Computed values

Within HSE06+D3, 4H-SnS₂ (strained +1.5% in shear between [11̄00] and [112̄0]) is found to have a lowest optical phonon frequency at Γ (imaginary shown as negative) of 19.56 cm^-1. Within optB88-vdW, Al₅ScN₆ [P3m1] (-3% equibiaxial strain in (0001)) is found to have a computed direct gap E_g,dir of 2.901 eV. VTaGe [I4/mmm] was studied in PBEsol, where its compression modulus equals 206 GPa. ordered SnS₁.₅Se₀.₅ [P1̄] (+1.6% biaxial (100) strain at constant perpendicular cell length) was studied in r2SCAN+D3(BJ), where its computed bandgap energy equals 1.10 eV. PtLaSi [I4₁md] (-1.5% biaxial (001) strain at constant perpendicular cell length) was studied in PBEsol, where its average DOS within approximately ±0.2 eV of the Fermi level equals 0.639 states/eV per atom, its strain energy per atom equals 7.743 meV atom⁻¹ and its average in-plane stress (tensile positive) equals -3.941 GPa. RuW [Pm3̄m] was studied in v2-sregTM, where its average DOS within approximately ±0.2 eV of the Fermi level equals 1.351 states/eV per atom, its ⟨v_F⟩ equals 4.277 10⁵ m/s, its spin polarization near the Fermi level equals 26.42 % and its maximum local spin moment equals 0.599 μB. SnSr₂Si₂ [P2/m] was studied in HSE06, where its computed bandgap energy equals 0.00 eV. Within SevenNet-l3i5 (machine-learned potential), SrBaK₂Sb₂ [P4̄m2] (remark: without LO-TO splitting) is found to have a highest optical phonon frequency at Γ of 103 cm^-1. AlLa₃S [Pm3̄m] (keeping the La₃ScS lattice) was studied in PBEsol, where its average DOS within approximately ±0.2 eV of the Fermi level equals 0.650 states/eV per atom. Pt2AgAu5 [I4/mmm] was studied in EAM (force field), where its V/N equals 16.3 Å3/atom. Au [Im-3m] was studied in HSE12s, where its average DOS within approximately ±0.2 eV of the Fermi level equals 0.232 states/eV per atom and its ⟨v_F⟩ equals 17.00 10⁵ m/s. Within PBEsol, ZrSc7As4 [I-42m] is found to have a heat of formation of -1.03 eV per atom. Within HSE06, Ag₂Ti [P4/nmm] is found to have an average DOS within approximately ±0.2 eV of the Fermi level of 0.425 states/eV per atom. Within mBEEF, In₂Cu₂Co [P3m1] (P = 16 GPa) is found to have a V/N of 14.5 Å3/atom. In the lab, NiS (R3m) shows a bulk modulus of 111 GPa (single crystal, single-crystal X-ray diffraction to 34.7 GPa). millerite (NiS) was studied in PET-OMAD-S (machine-learned potential), where its compression modulus equals 143 GPa. PdMn₂Ge [P4/mmm] was studied in WC (remark: doubtful: the result may owe much to the strain of another method's geometry), where its average DOS within approximately ±0.2 eV of the Fermi level equals 1.014 states/eV per atom, its ⟨v_F⟩ equals 2.207 10⁵ m/s, its spin polarization near the Fermi level equals -53.30 % and its maximum local spin moment equals 3.272 μB.